rhombohedral InScN2 (space group R-3m) / DFT (PBEsol) / conduction-band effective mass: 0.71 m0
trigonal Al2ScN3 (space group P3m1) / DFT-LDA / enthalpy of formation: -1.75 eV/atom
rhombohedral Mg2PI (space group R-3m) / PET-OMat-S+D3(BJ) (machine-learned potential) (remark: without LO-TO splitting) / maximum zone-center phonon frequency (no LO-TO splitting): 312 cm^-1
trigonal AlScN2 (space group P3m1), under biaxial strain of -3% in the (0001) plane / DFT (PBEsol) / lattice constant a: 3.228 angstrom / c lattice constant: 5.297 angstrom / ρ: 3.473 g/cm3 / nearest-neighbor distance averaged over all atoms: 1.927 angstrom / minimum distance from Al to its nearest neighbors: 1.883 angstrom / maximum first-shell bond length around aluminum: 1.943 angstrom
cubic Al4Sb3P (space group P-43m) / DFT (PBE) / polycrystalline shear modulus in the Voigt-Reuss-Hill approximation: 32.24 GPa / E_Hill: 81.08 GPa / highest Γ-point phonon frequency of the simulation cell: 350.5 cm^-1 / formation energy referenced to the F-43m phases of AlSb and AlP: 51.22 meV per atom / Poisson's ratio νH in the Hill approximation: 0.258 / Vickers hardness HV from an empirical formula: 4.868 GPa
Li (space group Im-3m) / DFT (r2SCAN) / λe-ph: 0.432 / electron mean free path λ (300 K): 12.90 nm; vs experiment: Li (phase not stated): electron–phonon coupling constant 0.4 (recommended thermodynamic lambda)
hcp magnesium metal / MEAM (force field) / elastic constant C44: 17.14 GPa / Poisson's ratio νH in the Hill approximation: 0.282 / polycrystalline longitudinal elastic wave velocity vl: 5.976 km/s / polycrystalline transverse sound velocity: 3.295 km/s / Debye temperature ΘD from the average sound velocity: 383.4 K; vs experiment: C44 16.8 GPa (hcp, single crystal, 298 K), Poisson's ratio 0.291, longitudinal speed of sound 5.77 km/s (polycrystal, 295 K), transverse speed of sound 3163 m/s, or 3.163 km/s (293 K), Debye temperature 318 K (moderate-temperature value)
trigonal ZnTl2Y3 (space group P-3m1) / DFT-LDA / enthalpy of formation: -0.45 eV/atom
rhombohedral CaCN2 (calcium cyanamide) (space group R-3m) / PET-OMat-S (machine-learned potential) / enthalpy of formation: -0.98 eV/atom; vs experiment: formation enthalpy -350.6 kJ/mol, or -0.9084 eV/atom (F5_1, 298 K)
hexagonal zinc telluride (space group P6_3mc), pressurized to 3 GPa / DFT-LDA / atomic volume: 25.4 Å3/atom; vs experiment: ZnTe (P63mc) at ambient pressure: volume 27.59 Å³/atom (diffraction)
tetragonal TiSiC2 (space group P-4m2) / DFT (PBE) / Debye temperature ΘD from the average sound velocity: 630.1 K
rock-salt scandium antimonide / DFT (PBEsol) / Debye temperature ΘD from the average sound velocity: 298.3 K
tetragonal AlBAs2 (space group P-4m2) / WC / theoretical VBM–CBM gap: 0.57 eV
cubic PbBr2 (lead dibromide) (space group Fm-3m) / RPBE / atomic volume: 36.1 Å3/atom; vs experiment: PbBr2 (Pnma): volume 30.34 Å³/atom (diffraction)
Ga3P2Sb (space group Imm2) / PET-OMat-S (machine-learned potential) / enthalpy of formation: -0.29 eV/atom
β-MoB2 (space group R-3m) / DFT (r2SCAN) / ρ0 × λ (∥ c): 6.709 10⁻¹⁶ Ω m²